Computed values

CuMg2InS4 [I-42m] by r²SCAN+rVV10 → shear modulus 22 GPa, Young modulus 61 GPa
Th3P4-type Sb₄Th₃ by r²SCAN+rVV10 → shear modulus 47 GPa, Young modulus 118 GPa
Hf₃N₂Zr₅ [#72] by r2SCAN meta-GGA → shear modulus 50 GPa, Young modulus 132 GPa
MoO₃₂Si₇Sr₁₆ [#1] by GGA-PBEsol → shear modulus 40 GPa, Young modulus 104 GPa
GeO₄Sn [#65] by r²SCAN+rVV10 → shear modulus 118 GPa, Young modulus 303 GPa
AlNd₅Se₄ [#87] by r²SCAN+rVV10 → shear modulus 41 GPa, Young modulus 104 GPa
CuPdS₂ [#53] by r2SCAN meta-GGA → shear modulus 15 GPa, Young modulus 42 GPa
cubic STO [#221] by r²SCAN+rVV10 → shear modulus 125 GPa, Young modulus 309 GPa [measured: shear modulus = 115 GPa, Young's modulus = 285 GPa]
Sc4PtGe3 [Pmm2] by r2SCAN meta-GGA → shear modulus 50 GPa, Young modulus 129 GPa
CuIn₂Se₄ [#227] by r²SCAN+rVV10 → shear modulus 23 GPa, Young modulus 62 GPa
BGe₃Ta₅ [#193] by r2SCAN meta-GGA → shear modulus 123 GPa, Young modulus 312 GPa
CaFe₃O₁₂Ti₄ [#204] by r²SCAN+U → shear modulus 113 GPa, Young modulus 288 GPa
Hf₂NbTl [#123] by r2SCAN meta-GGA → shear modulus 48 GPa, Young modulus 126 GPa
Nb₄Si₅V₂ [#72] by r2SCAN meta-GGA → shear modulus 130 GPa, Young modulus 322 GPa
Ba₃O₆Se [#148] by r²SCAN+rVV10 → shear modulus 26 GPa, Young modulus 73 GPa
BiRuSb₁₄Te₂₄ [#8] by r²SCAN+rVV10 → shear modulus 18 GPa, Young modulus 46 GPa